Q: What does GGA-PBE give for cubic ReSTe(001) surface [F-43m] (t_film = 10.0 Å)?
A: The vacuum work function is 4.40 eV.

Task: estimate the rev-vdW-DF2 result for a nanosheet of 3R-NbSe2 (2 monolayers).
Answer: vacuum work function 5.76 eV
In the lab, NbSe2 (P63/mmc) shows a work function of 5.9 eV.

Task: estimate the GGA-PBE result for trigonal Ni6AuCu2Sn3(10-10) surface [P-3m1] (t_film = 10.9 Å).
Answer: vacuum work function 4.53 eV

Task: estimate the PW91 result for the (110) surface of Nb2RhGa [Pmmm] (9.3 Å film).
Answer: vacuum work function 4.67 eV

Task: estimate the LDA result for Zn substituting for In in a sheet of InTe (1 in 18) (remark: doubtful).
Answer: vacuum work function 5.20 eV

Task: estimate the LDA result for a nanosheet of monoclinic Fe2STe [P2_1/m] (1-layer).
Answer: vacuum work function 4.60 eV

Task: estimate the r²SCAN result for a sheet of 2H-TaS2 [P63/mmc] (2 layers).
Answer: vacuum work function 6.08 eV
Measurements on TaS2 (P63/mmc) find a work function of 5.6 eV.

Q: What does GGA-PBE give for rhombohedral ZrTaC2(10-10) surface [R-3m] (t_film = 5.6 Å)?
A: The vacuum work function is 4.09 eV.

Task: estimate the GGA-PBE result for the (001) surface of In [I4/mmm] (9.1 Å film).
Answer: vacuum work function 3.85 eV
When In (tetragonal, I4/mmm) is measured, the work function is 4.12 eV.

Q: What does GGA-PBE give for rhombohedral Pb2SSe(11-20) surface [R-3m] (t_film = 6.5 Å)?
A: The vacuum work function is 4.33 eV.

Q: What does GGA-PBEsol give for rhombohedral TiTaC2(11-20) surface [R-3m] (t_film = 6.2 Å)?
A: The vacuum work function is 4.05 eV.

Task: estimate the GGA-PBE result for a neutral missing selenium atom (v(Se)) in a sheet of HfSeTe (in-plane strain ε_xx = ε_yy = +2%, 36 atoms per cell) (remark: doubtful).
Answer: vacuum work function 4.58 eV